PbS [Cmcm] was studied in HSE06 with spin-orbit coupling where it matters, where its me* equals 0.24 m₀. When PbS (Fm-3m) is measured, the electron mass is 0.16 m_e (300 K, n-type, 1-17e17 cm-3, apparent Faraday mass assuming spherical energy surfaces, Faraday rotation). Within DFT-r2SCAN, BaMg2N2 [P-3m1] is found to have a me* of 0.55 m₀. AgHgGaSe3 [C222_1] was studied in r2SCAN+D4, where its me* equals 0.14 m₀. Cs2GaSbCl6 [Fm-3m] was studied in r2SCAN+rVV10, where its me* equals 0.35 m₀. Within r2SCAN+rVV10, LaHg2I3 [Cmcm] is found to have a me* of 2.55 m₀. Within r2SCAN+rVV10, AgAlS2 [P3m1] is found to have a me* of 0.35 m₀. GaAlS3 [Cc] was studied in r2SCAN+rVV10, where its me* equals 0.58 m₀. Within r2SCAN+rVV10, LaI5 [P2_12_12] is found to have a me* of 1.16 m₀. ZrIrBi [F-43m] was studied in r2SCAN+rVV10, where its me* equals 0.12 m₀. Within DFT-r2SCAN, KSbO2 [C2/c] is found to have a me* of 0.73 m₀. Mn3As2 [Pn-3m] was studied in r2SCAN+rVV10, where its me* equals 1.05 m₀. Within r2SCAN+rVV10, Tl2HgS2 [Pbam] is found to have a me* of 0.31 m₀. zinc-blende CdSe [F-43m] was studied in r2SCAN+D4, where its me* equals 0.11 m₀. Measurements on CdSe (F-43m) find an electron mass of 0.119 m_e (film, doped, 10.5 nm, 4.2 K, cyclotron resonance). Within DFT-r2SCAN, KSnAs [R3m] is found to have a me* of 0.31 m₀. Bi2IBr [C2/m] was studied in r2SCAN+rVV10, where its me* equals 0.21 m₀. Mg6SbPN2 [P4/mmm] was studied in DFT-r2SCAN, where its me* equals 0.29 m₀. Within DFT-r2SCAN, chalcopyrite AgInS2 [I-42d] is found to have a me* of 0.15 m₀. Rb2SnTe5 [I4/mcm] was studied in r2SCAN+rVV10, where its me* equals 0.45 m₀. Within DFT-r2SCAN, TlCuO [Cmcm] is found to have a me* of 0.22 m₀. Within DFT-r2SCAN, ZnBe3Te4 [P-43m] is found to have a me* of 0.34 m₀. Within r2SCAN+rVV10, RbCl3 [R-3m] is found to have a me* of 1.39 m₀. In2O2(CO3) [Cmcm] was studied in DFT-r2SCAN, where its me* equals 0.33 m₀. Within r2SCAN+rVV10, In3SBr7 [P3m1] is found to have a me* of 0.32 m₀. Within DFT-r2SCAN, InTeI [Pca2_1] is found to have a me* of 0.61 m₀.